DFT results

## Mg₂CaAsN in C2/m
r²SCAN results
mean atomic volume: 21.2 Å³ per atom

## VTiO₄ in Pc
GGA-PBEsol results
remark: doubtful: it includes the strain energy of another functional's geometry
formation energy from the elements: -2.76 eV/atom

## CrW₂NbP₂ in P4mm, neutral Cr-on-P antisite defect (next to 1 Nb, 8 P and 5 W), 24 atoms per supercell
GGA-PBE results
average outward breathing displacement of the defect's nearest neighbours: -0.011 Å
greatest distance moved by any host atom: 0.126 Å

## AlN in Fm3̄m
GGA-PBE results
polycrystalline shear modulus in the Voigt-Reuss-Hill approximation: 220.3 GPa
polycrystalline Young's modulus (Hill): 509.4 GPa
elastic stiffness coefficient c11: 419.2 GPa
elastic stiffness coefficient c12: 160.9 GPa
elastic stiffness coefficient c44: 315.0 GPa
ν (Hill average): 0.156
observed: AlN (P63mc): shear modulus = 128 GPa (isotropic average), Poisson's ratio = 0.238 (ceramic, hot pressed, 1% porosity); AlN (hexagonal, P63mc): Young's modulus = 345 GPa

## (010)-oriented Cu₃In₂ScO₆ surface in C2/m, 4.9 Å thick film
GGA-PBEsol results
E_vac − E_CBM: 3.87 eV

## (110)-oriented chalcopyrite ZnGeP₂ surface in I4̄2d, 5.8 Å thick film
HSE03 results
theoretical minimum direct band gap: 0.844 eV
observed: bulk ZnGeP2 (chalcopyrite, I-42d): smallest direct gap = 2.37 eV (300 K, A transition, pseudodirect material)

## (100)-oriented C54 TiSi₂ surface in Fddd, 4.8 Å thick film
GGA-PBE results
nearest-neighbor distance averaged over all atoms: 2.461 Å
slab thickness between the outermost nuclei: 3.467 Å
shortest interatomic distance d_min: 2.438 Å

## W2S3Se in Cm, sheet, 3 layers
HSE06@PBE results
remark: doubtful
ionization potential: 5.70 eV

## (110)-oriented Li₃As surface in Fm3̄m, 6.5 Å thick film
vdW-DF results
ionization potential: 4.00 eV

## (112̄0)-oriented SnCdCu₂ surface in P6̄m2, 4.2 Å thick film
GGA-PBE results
density of states within about 0.2 eV of the Fermi energy: 0.683 states/eV per atom

## InScYN₃ in I4mm
LDA results
theoretical band gap Eg: 0.53 eV

## (112̄0)-oriented AlGa₄N₃P₂ surface in R3m, 6.8 Å thick film
LDA results
theoretical band gap Eg: 1.25 eV

## Sn₂RbKO₃ in R3̄m, neutral vacancy on the K sublattice, 28 atoms per supercell, pure elements as reference
LDA results
formation energy: 2.84 eV

## In₂SbAs in P4̄m2
CHGNet 0.3.0 (machine-learned potential) results
mean atomic volume: 32.8 Å³ per atom

## (010)-oriented β-Ag₂Te surface, 8.8 Å thick film
MACE-MPA-0 (machine-learned potential) results
surface energy: 0.17 J/m²

## MoSeTe in P3m1
rVV10 results
remark: doubtful: the gap is so narrow that the bands may be crossed or inverted
theoretical band gap Eg: 0.08 eV

## Ga₃InTe₄ in P3m1, neutral In-on-Ga antisite defect (site 2 of 3), 32 atoms per supercell
PBE+D3(BJ) results
average outward breathing displacement of the defect's nearest neighbours: 0.123 Å
greatest distance moved by any host atom: 0.166 Å

## (110)-oriented rock-salt SnSe surface, 12.6 Å thick film
SCAN results
theoretical minimum direct band gap: 0.736 eV
observed: bulk SnSe (orthorhombic (GeS-type, Pnma)): smallest direct gap = 1.07 eV (single crystal, 20 K, photoreflectance)

## PtPd₂Li₂SN₈ in C2/m
PET-MAD-S 1.6 (machine-learned potential) results
polycrystalline shear modulus in the Voigt-Reuss-Hill approximation: 55.00 GPa
polycrystalline Young's modulus (Hill): 144.0 GPa
highest Gamma-point phonon wavenumber of the calculated cell: 701.4 cm-1
ΔE_mix vs. R3̄m Li₂Pd₃SN₈ and R3̄m Li₂Pt₃SN₈: -16.03 meV per atom

## (101̄1)-oriented ilmenite KSbO₃ surface, 4.5 Å thick film
GGA-PBEsol results
surface energy: 0.58 J/m²

## Al₂Zr₅C₃ in R3̄m, N dopant on a C site (site 1 of 2), 1/9 substitution
GGA-PBEsol results
remark: doubtful: it relaxed to a cell whose proportions differ from the given one's by over 8%
density of states within about 0.4 eV of the Fermi energy: 0.334 states/eV per atom

## (112̄0)-oriented LuLaCO surface in R3m, 5.3 Å thick film
GGA-PBEsol results
nearest-neighbor distance averaged over all atoms: 2.238 Å
slab thickness between the outermost nuclei: 3.859 Å
shortest interatomic distance d_min: 2.108 Å

## (110)-oriented α-InCuSe₂ surface, 4.1 Å thick film
HSEsol results
theoretical minimum direct band gap: 2.124 eV
observed: bulk InCuSe2 (chalcopyrite, I-42d): band gap = 1.04 eV (single crystal, 300 K, spectroscopic ellipsometry)

## vacancy-ordered double perovskite Rb2SnCl6 in Fm-3m, (111) surface, 11.7 Å film
GGA-PBEsol results
E_vac − E_CBM: 4.23 eV

## TaWMoP3 in Amm2
PET-OMat-S (machine-learned potential) results
bulk modulus B0: 209 GPa

## Lu2S3 in R-3c, (0001) surface, 12.0 Å film
r2SCAN+rVV10 results
remark: doubtful: it includes the strain energy of another functional's geometry
surface energy: 0.48 J/m²

## GaInN₂ in Cm, neutral native N interstitial, 36 atoms per supercell
PBE+D3 results
total spin moment ms of the cell: 1.074 Bohr magnetons
max. atomic spin moment ms: 0.454 Bohr magnetons

## PdNiSi2 in Pmn21, (100) surface, 8.5 Å film
r²SCAN results
E_vac − EF: 4.76 eV

## (112̄0)-oriented NiRu₂ surface in P3̄m1, 3.9 Å thick film
GGA-PBEsol results
E_vac − EF: 4.45 eV

## (110)-oriented pyrite-type IrO₂ surface, 6.9 Å thick film
r2SCAN+D3(BJ)-ATM results
surface energy: 2.43 J/m²

## β-quartz GeO₂
rSCAN results
remark: doubtful
hole eff. mass (directional harmonic avg.): 3.405 m_e

## (112̄0)-oriented NbTaN₂ surface in P6̄m2, 5.8 Å thick film
LDA results
E_vac − EF: 4.44 eV